| Crystal | Symmetry | Case | experiment | Method | Remark | Result |
|---|---|---|---|---|---|---|
| Na3InCl6 | R3 | - | - | GGA-PBEsol | - | theoretical lowest direct bandgap 3.699 eV |
| Au | Fm-3m | +1.2% uniaxial strain along [110] | - | r²SCAN | - | near-Fermi-level density of states (DOS, window half-width ≈ 0.2 eV) 0.271 states/eV per atom; ⟨vF⟩ 14.24 10⁵ m/s |
| TiVN2 | R-3m | -1.2% uniaxial strain along [11-20] | - | GFN1-xTB (tight binding) | - | average volume per atom 8.3 Å³ per atom |
| C10H12N2O8S2 | P-1 | (001) in-plane biaxial strain of +1% | - | HSE06+D3 | - | theoretical energy band gap 5.14 eV |
| NiTa2Se6 | C2/m | at 1 GPa | - | r2SCAN+rVV10 | - | a-axis length 12.40 Å; unit-cell parameter b 3.379 Å; unit-cell parameter c 10.29 Å; calculated density 7.763 g/cm^3; ⟨dNN⟩ 2.443 Å; shortest bond length from Ni to its first coordination sphere 2.307 Å |
| SrLiAs | P63/mmc | - | SrLiAs (Pnma): volume = 23.13 Å³/atom (295 K, diffraction) | MACE-MPA-0 (machine-learned potential) | - | average volume per atom 23.9 Å³ per atom |
| Ru2Pt7 | P-31m | - | - | r²SCAN | - | near-Fermi-level density of states (DOS, window half-width ≈ 0.2 eV) 1.389 states/eV per atom |
| AgCuSn | I4/mmm | - | - | PBEsol+D3(BJ) | - | near-Fermi-level density of states (DOS, window half-width ≈ 0.2 eV) 0.298 states/eV per atom |
| Y4Hf3 | I4/mmm | (001) in-plane biaxial strain of +3% | - | rMS-RPBEl | - | theoretical energy band gap 0.00 eV |
| Ti2Fe2Ir2SnAl | P-4m2 | - | - | GGA-PBEsol | - | magnetic moment 0.13 μB/atom |
| Y3ZnGa2 | I4/mmm | I4/mmm order with 56% unlike pairs | - | LDA | doubtful: it includes the strain energy of another functional's geometry | ΔE relative to the P4/mmm configuration -6.670 meV per atom |
| copper silver sulfide (AgCuS) | Cmcm | - | volume = 18.00 Å³/atom (diffraction) | r²SCAN | - | average volume per atom 18.3 Å³ per atom |